1. CrPt5P (#123), spins parallel: AM05 density of states within about 0.4 eV of the Fermi level 0.746 states/eV per atom, spin polarisation near the Fermi level 71.34 %, largest spin moment on one atom 2.984 μB
2. NiPdZn10 (#44): hybrid DFT (HSE06) density of states within about 0.4 eV of the Fermi level 0.234 states/eV per atom
3. Sc2Pt8Bi (P4/mmm): DFT (r2SCAN) density of states within about 0.4 eV of the Fermi level 0.427 states/eV per atom
4. Ti6CrWFe4 (#139): mBEEF density of states within about 0.4 eV of the Fermi level 0.725 states/eV per atom
5. HfTiSn4Al6 (#121), on the lattice of HfTiGa4Al6: hybrid DFT (HSE06) density of states within about 0.4 eV of the Fermi level 0.322 states/eV per atom
6. CrMoPt2Ni12 (#65): DFT (r2SCAN) density of states within about 0.4 eV of the Fermi level 1.274 states/eV per atom, spin polarisation near the Fermi level -20.69 %, largest spin moment on one atom 2.704 μB
7. Mo2NbSnS8 (#38), -0.8% uniaxial strain along [001]: r²SCAN+D3(BJ) density of states within about 0.4 eV of the Fermi level 0.369 states/eV per atom, energy relative to the unstrained cell 0.382 meV/atom, uniaxial stress, positive in tension -0.911 GPa
8. MnPt3Ni12 (#123): HISS density of states within about 0.4 eV of the Fermi level 0.265 states/eV per atom, spin polarisation near the Fermi level -17.28 %, largest spin moment on one atom 4.298 μB
9. Sn (Cmcm): SCAN+rVV10 density of states within about 0.4 eV of the Fermi level 0.099 states/eV per atom
10. TiCoRhSi (Cmmm): WC density of states within about 0.4 eV of the Fermi level 0.668 states/eV per atom
11. VWS3Se (#156): optB86b-vdW density of states within about 0.4 eV of the Fermi level 0.303 states/eV per atom, spin polarisation near the Fermi level -23.41 %, largest spin moment on one atom 0.742 μB
12. La3Ni2S6 (#139): DFT (LDA) density of states within about 0.4 eV of the Fermi level 0.626 states/eV per atom
13. Zr3Bi2Sb (#63), -4.5% uniaxial strain along [010], other dimensions held: DFT (LDA) density of states within about 0.4 eV of the Fermi level 0.661 states/eV per atom
14. Mg3PdAu5Zn3 (#44), +1.5% uniaxial strain along [100]: DFT-PBEsol density of states within about 0.4 eV of the Fermi level 0.263 states/eV per atom, energy relative to the unstrained cell 0.868 meV/atom, uniaxial stress, positive in tension 0.786 GPa
15. Mn5Al3 (#140): DFT-PBEsol density of states within about 0.4 eV of the Fermi level 0.848 states/eV per atom, spin polarisation near the Fermi level 9.06 %, largest spin moment on one atom 2.166 μB
16. TaSn3SSe7 (#156), -1% biaxial strain in the (0001) plane: rVV10 density of states within about 0.4 eV of the Fermi level 0.254 states/eV per atom, energy relative to the unstrained cell 1.879 meV/atom, mean in-plane stress, positive in tension -1.230 GPa
17. Au9In4 (P-43m): hybrid DFT (HSE06) density of states within about 0.4 eV of the Fermi level 0.157 states/eV per atom
18. La2FeO4 (I4/mmm): r²SCAN-L density of states within about 0.4 eV of the Fermi level 0.329 states/eV per atom, spin polarisation near the Fermi level -50.94 %, largest spin moment on one atom 2.498 μB
19. Ba3FeSn2O9 (#164): optPBE-vdW density of states within about 0.4 eV of the Fermi level 0.153 states/eV per atom, spin polarisation near the Fermi level 30.37 %, largest spin moment on one atom 3.200 μB
20. SnSi4C7 (#38), on the lattice of GeSi4C7: mBEEF density of states within about 0.4 eV of the Fermi level 0.175 states/eV per atom
21. Zr2TiNi2Si3 (#36): optPBE-vdW density of states within about 0.4 eV of the Fermi level 0.601 states/eV per atom
22. LiVS2 (#12): optB88-vdW density of states within about 0.4 eV of the Fermi level 0.566 states/eV per atom, largest spin moment on one atom 1.123 μB
23. Mo3VSe3Te5 (#156), at 6 GPa: rev-vdW-DF2 density of states within about 0.4 eV of the Fermi level 0.238 states/eV per atom, spin polarisation near the Fermi level -15.30 %, largest spin moment on one atom 0.736 μB
24. SrPr2Sc2O7 (#139): GAM density of states within about 0.4 eV of the Fermi level 0.993 states/eV per atom, spin polarisation near the Fermi level 100 %, largest spin moment on one atom 1.991 μB
25. MoTaSeTe3 (#156): hybrid DFT (HSE06) density of states within about 0.4 eV of the Fermi level 0.182 states/eV per atom, spin polarisation near the Fermi level -24.96 %, largest spin moment on one atom 0.555 μB
26. Fe2O3 (#206): PBEsol+SOC (remark: doubtful) density of states within about 0.4 eV of the Fermi level 0.987 states/eV per atom, largest spin moment on one atom 3.222 μB, largest orbital moment on one atom, in size 0.069 μB; vs experimental value: ordered moment 4.02 μB (for Fe, 10 K, neutron powder diffraction)
27. C8H7Cl4N2O2 (P21/m), at 1.5 GPa: r²SCAN+rVV10 density of states within about 0.4 eV of the Fermi level 0.044 states/eV per atom
28. Ag3HfRh8 (#156): DFT (r2SCAN) density of states within about 0.4 eV of the Fermi level 0.930 states/eV per atom
29. HfZrV6Ge4 (#38), +2.4% biaxial strain in the (001) plane, other dimensions held: HISS (remark: doubtful: the average over energy may be far from the value at the Fermi level itself, and can even change the other way) density of states within about 0.4 eV of the Fermi level 0.281 states/eV per atom
30. Cm3CdO4 (#166): LDA (VWN) (remark: doubtful) density of states within about 0.4 eV of the Fermi level 0.646 states/eV per atom
31. MnFe4Pt3 (#6), +2% biaxial strain in the (001) plane: rMS-RPBEl density of states within about 0.4 eV of the Fermi level 0.731 states/eV per atom, largest spin moment on one atom 3.407 μB
32. TiN (#194): DFT-PBEsol density of states within about 0.4 eV of the Fermi level 0.488 states/eV per atom, energy relative to the WC type structure -102.9 meV/atom